Calculated properties

Formula & Symmetry & System & lab value & Theory & Remark & Result \\
\hline
Co-Cu compound Co$_{7}$Cu & C2/m & under uniaxial strain of +1% in the [001] direction & - & vdW-DF-C09 & - & net magnetic moment μ 1.40 μB per atom \\
C3 Ge2 Pb1 & P3m1 & - & - & PET-OMat-S (machine-learned potential) & - & G$_{H}$ 94.82 GPa; VRH Young's modulus 229.1 GPa; single-crystal elastic constant C11 266.7 GPa; single-crystal elastic constant C12 61.19 GPa; single-crystal elastic constant C13 53.92 GPa; single-crystal elastic constant C33 308.2 GPa \\
MgZnGe2O6 & R3 & - & - & DFT-PBE & - & volume 10.2 Å3/atom \\
W-Mo compound WMo$_{2}$ & Fmmm & biaxially strained by +0.75% in the (001) plane & - & EAM (force field) & - & strain energy 2.639 meV per atom; ⟨σ$_{∥}$⟩ (tension positive) 3.525 GPa \\
Al3 As2 P1 & Imm2 & under uniaxial strain of +2% in the [100] direction & - & revPBE & - & volume 23.2 Å3/atom \\
Al6 S1 Se5 & - & 2D slab & - & HSE06@PBE & - & conduction band minimum below the vacuum level 3.62 eV \\
silver & R$\bar{3}$m & - & Ag (Fm-3m): volume = 17.06 Å³/atom (diffraction) & GFN1-xTB (tight binding) & - & volume 18.9 Å3/atom \\
indium aluminum antimonide (InAlSb$_{2}$) & P$\bar{4}$m2 & - & - & DFT (LDA) & - & volume 31.1 Å3/atom \\
niobium phosphide & I4$_{1}$md & - & highest zone-centre phonon = 391 cm⁻¹ (single crystal, Raman at room temperature) & DFT-r2SCAN & without LO-TO splitting & top zone-centre optical mode 389 cm^-1 \\
Ni-Al compound NiAl$_{7}$ & I4/mmm & - & - & DFT-PBEsol & - & lowest ω$_{opt}$(Γ) (< 0 if imaginary) 79.02 cm^-1 \\
magnesium zinc tin oxide (MgZnSnO$_{4}$) & Pmma & - & - & MACE-MPA-0 (machine-learned potential) & without LO-TO splitting & top zone-centre optical mode 682 cm^-1 \\
As2S3 & - & sheet & - & DFT-PBE & - & average distance from each atom to its closest neighbor 2.321 angstrom; distance between the outermost atomic planes 6.151 angstrom; length of lattice vector a 3.583 angstrom; b-axis lattice constant 9.183 angstrom; mean distance between the S site and its first-shell neighbors 2.509 angstrom \\
lithium tantalum niobium oxide (Li$_{2}$TaNbO$_{6}$) & R$\bar{3}$ & under uniaxial strain of +0.75% in the [1$\bar{1}$00] direction & - & DFT-PBE & doubtful & electron effective mass 0.62 mₑ \\
Li2PdSe2 & Immm & - & - & DFT-r2SCAN & - & lowest ω$_{opt}$(Γ) (< 0 if imaginary) 31.22 cm^-1 \\
hafnium titanium vanadium nitride (HfTiVN$_{3}$) & P$\bar{3}$m1 & in the unit cell of HfTiNbN$_{3}$ & - & DFT-PBEsol & - & electronic density of states near the Fermi level (within about 0.4 eV) 0.582 states/eV per atom \\
scandium bismuth aluminum oxide (ScBi$_{2}$AlO$_{6}$) & R3 & - & - & WC & - & calculated minimum vertical band gap 3.388 eV \\
RhPtCu2 & P4/mmm & on the lattice of RhPtAl2 & - & MS2 & - & electronic density of states near the Fermi level (within about 0.2 eV) 0.990 states/eV per atom; ⟨v$_{F}$⟩ 2.983 10⁵ m/s; spin polarization near the Fermi level -35.31 %; largest on-site spin moment 0.756 μ_B \\
rocksalt scandium nitride & Fm$\bar{3}$m & - & - & r2SCAN+SOC & - & G$_{H}$ 169.0 GPa; VRH Young's modulus 401.7 GPa; single-crystal elastic constant C11 423.1 GPa; single-crystal elastic constant C12 110.8 GPa; single-crystal elastic constant C44 178.2 GPa \\
Ge1 Si7 & P$\bar{4}$3m & - & - & Tersoff (force field) & - & lowest ω$_{opt}$(Γ) (< 0 if imaginary) 203.1 cm^-1 \\
C8 Si5 Ti3 & P$\bar{4}$ & - & - & DFT-r2SCAN & - & electron effective mass 0.67 mₑ \\
strontium oxide & P4/nmm & - & SrO (rock salt, Fm-3m): density = 4.99 g/cm³ (300 K, X-ray density) & PBE+D3(BJ) & - & mass density 5.131 g/cm³; average distance from each atom to its closest neighbor 2.447 angstrom; length of lattice vector a 4.431 angstrom; unit-cell parameter c 3.417 angstrom; mean distance between the strontium site and the 4 closest atoms 2.447 angstrom \\
Hf1 S1 Se1 & P$\bar{3}$m1 & - & - & PBE0@PBE & - & calculated minimum vertical band gap 3.170 eV \\
carbon & Fd$\bar{3}$m & biaxially strained by -1% in the (001) plane & unstrained C (diamond, Fd-3m): smallest direct gap = 7.3 eV (298 K) & GW (G₀W₀@PBE) & - & calculated minimum vertical band gap 7.338 eV \\
CoFe & Pm-3m & +2% uniaxial strain along [111] & unstrained CoFe (Pm-3m): ordered moment = 2.9 μB (for Fe) & RPBE & - & electronic density of states near the Fermi level (within about 0.2 eV) 0.638 states/eV per atom; spin polarization near the Fermi level -55.34 %; largest on-site spin moment 2.894 μ_B \\